DFT results

r2SCAN+U run on Sr2YbMoO6 [P21/c] finished: volume per atom = 13.7 Å^3/atom
r2SCAN+U run on Mn(AsF6)2 [I-42d] finished: volume per atom = 14.3 Å^3/atom
r²SCAN run on Na₃P₃O₆N₃H₃·H₂O [C2, monoclinic] finished: volume per atom = 10.6 Å^3/atom
r²SCAN run on Ba1 O8 V2 Zr1 [P3̄m1, trigonal] finished: volume per atom = 16.7 Å^3/atom
r²SCAN run on Ag2 O8 Pd1 S2 [P1̄, triclinic] finished: volume per atom = 14.2 Å^3/atom
r²SCAN run on H4 Na2 Pt1 [I4/mmm, tetragonal] finished: volume per atom = 12.8 Å^3/atom; vs expt.: volume 13.49 Å³/atom (diffraction)
r²SCAN run on Ba1 O6 Pb1 Si2 [Cmcm, orthorhombic] finished: volume per atom = 15.7 Å^3/atom; vs expt.: volume 15.51 Å³/atom (296 K, diffraction)
r2SCAN+U run on MnSiF6 [R-3] finished: volume per atom = 11.9 Å^3/atom
r²SCAN run on Ba1 F6 Rh1 [Fm3̄m, cubic] finished: volume per atom = 22.6 Å^3/atom
r2SCAN+rVV10 run on Ge1 Te8 V4 [F4̄3m, cubic] finished: volume per atom = 26.4 Å^3/atom
r²SCAN run on BaCaSbF7 [P21/c] finished: volume per atom = 15.8 Å^3/atom
r²SCAN run on Mg3 Mn1 N4 [Pmn2₁, orthorhombic] finished: volume per atom = 11.9 Å^3/atom
r²SCAN run on Al2 O5 Sr2 [Ima2, orthorhombic] finished: volume per atom = 12.4 Å^3/atom
r2SCAN+U run on Cr1 O6 Te1 Tm1 [P3̄1c, trigonal] finished: volume per atom = 11.9 Å^3/atom
r2SCAN+rVV10 run on 1T-Nb2CS2 [P-3m1] finished: volume per atom = 16.1 Å^3/atom; vs expt.: volume 15.82 Å³/atom (diffraction)
r2SCAN+rVV10 run on triclinic TlSbS₂ finished: volume per atom = 26.7 Å^3/atom; vs expt.: volume 26.66 Å³/atom (diffraction)
r²SCAN run on Nb2 O7 Sr2 [C2/m, monoclinic] finished: volume per atom = 17.8 Å^3/atom; vs expt.: Nb2 O7 Sr2 (Cmc21): volume 13.58 Å³/atom (diffraction)
r²SCAN run on Cl1 O3 Se1 Sm1 [Pnma, orthorhombic] finished: volume per atom = 19.6 Å^3/atom
r²SCAN run on spinel Er₂CdS₄ finished: volume per atom = 24.8 Å^3/atom; vs expt.: volume 24.42 Å³/atom (diffraction)
r2SCAN+rVV10 run on Mo1 Te6 W2 [P3m1, trigonal] finished: volume per atom = 26.6 Å^3/atom
r²SCAN run on double perovskite La₂MgSnO₆ finished: volume per atom = 13.0 Å^3/atom
r2SCAN+U run on Ni1 O6 Pt1 Sr3 [R3̄c, rhombohedral] finished: volume per atom = 13.5 Å^3/atom
r²SCAN run on Ba5 F1 O12 V3 [P6₃/m, hexagonal] finished: volume per atom = 17.7 Å^3/atom
r²SCAN run on O5 S2 Sm2 Ti2 [I4/mmm, tetragonal] finished: volume per atom = 15.3 Å^3/atom; vs expt.: volume 15.22 Å³/atom (diffraction)